DFT results

Task: estimate the HSEsol result for hexagonal AlAgPtY3Mg3 (P-6, No. 174).
Answer: calculated VBM–CBM gap 0.00 eV

Q: What does r2SCAN give for a Ru substitutional on Mg in ilmenite-type magnesium metagermanate (R-3, No. 148) (on 1 of 8 sublattice sites) (remark: doubtful)?
A: The calculated widest DOS gap near the Fermi level E_F is 2.969 eV.
In experiments on undoped MgGeO3 (Pbca), the optical gap is 5.68 eV (polycrystal, 295 K, diffuse reflectance).

Task: estimate the r²SCAN+SOC result for a (1 1 0)-oriented surface of tetragonal CuIr (P4/nmm, No. 129) (film 7.7 angstroms in thickness).
Answer: work function Φ 5.20 eV

Q: What does PBEsol+D3(BJ) give for a freestanding sheet of monoclinic Ge3As2P (C2/m, No. 12) (2-layer stack)?
A: The EA is 3.91 eV.

Q: What does GAM give for a (11-20)-oriented surface of MAX-phase GaV2C (film 5.8 angstroms in thickness)?
A: The electronic density of states near the Fermi level (within about 0.2 eV) is 0.616 states/eV per atom.

Task: estimate the LDA result for a (0 1 0)-oriented surface of orthorhombic CoFeSi (Pnma, No. 62) (film 7.4 angstroms in thickness).
Answer: net magnetic moment μ 0.92 Bohr magnetons per atom

Task: estimate the TM result for the (100) surface of Ta2PtPd4 (C2/m) (8.9 Å film) (remark: doubtful: it includes the strain energy of another functional's geometry).
Answer: surface formation energy 2.62 J m-2

Q: What does HSE06 give for Bi substituting for Te (site 2 of 3) in Cd3SeTe2 (P-4m2) (1 in 8) (remark: doubtful: the cell isn't fully relaxed)?
A: The calculated widest DOS gap near the Fermi level E_F is 0.555 eV and the calculated energy gap between occupied and unoccupied states is 0.000 eV.

Q: What does HSE06 give for a Mn substitutional on Sn in kesterite CZTSe (I-4, No. 82) (on 1 of 4 sublattice sites) (remark: doubtful: the moment doesn't fit the electron count, so bands are partly filled on this k-mesh)?
A: The calculated widest DOS gap near the Fermi level E_F is 0.429 eV, the calculated energy gap between occupied and unoccupied states is 0.000 eV, the total magnetization of the cell is 3.75 Bohr magnetons and the maximum local spin moment is 4.319 Bohr magnetons.
Measurements on undoped Cu2ZnSnSe4 (tetragonal (kesterite or stannite), I-4) find a band gap of 0.95 eV (300 K, spectroscopic ellipsometry).

Task: estimate the HSE06 result for the (10-11) surface of Pt6Ga8Ge (R-3) (11.8 Å film).
Answer: electronic density of states near the Fermi level (within about 0.2 eV) 0.247 states/eV per atom

Task: estimate the PBEsol+SOC result for cubic RhFe2Ti (F-43m, No. 216).
Answer: net magnetic moment μ 1.18 Bohr magnetons per atom

Q: What does r²SCAN+D3(BJ) give for monoclinic Mo2NbSe4Te2 (Cm, No. 8)?
A: The electronic density of states near the Fermi level (within about 0.2 eV) is 0.500 states/eV per atom.

Task: estimate the rev-vdW-DF2+SOC result for a (0001) film of FeCo4 (about 8 Å thick ({111} on the underlying cubic axes)).
Answer: net magnetic moment μ 1.93 Bohr magnetons per atom

Task: estimate the r2SCAN result for an In substitutional on Ge (site 1 of 2) in orthorhombic germanium disulfide (GeS2) (Fdd2, No. 43) (on 1 of 12 sublattice sites).
Answer: calculated widest DOS gap near the Fermi level E_F 2.667 eV and calculated energy gap between occupied and unoccupied states 0.000 eV
When undoped GeS2 (amorphous) is measured, the optical gap is 3.15 eV.

Task: estimate the TASK result for a (11-20)-oriented surface of trigonal PtMnBaO6 (P312, No. 149) (film 5.1 angstroms in thickness).
Answer: EA 5.72 eV

Q: What does MS-PBEl give for monoclinic CrCuBaTeS2 (P21/m, No. 11) (remark: doubtful: it includes the strain energy of another functional's geometry)?
A: The formation energy from the elements is -0.96 eV atom⁻¹.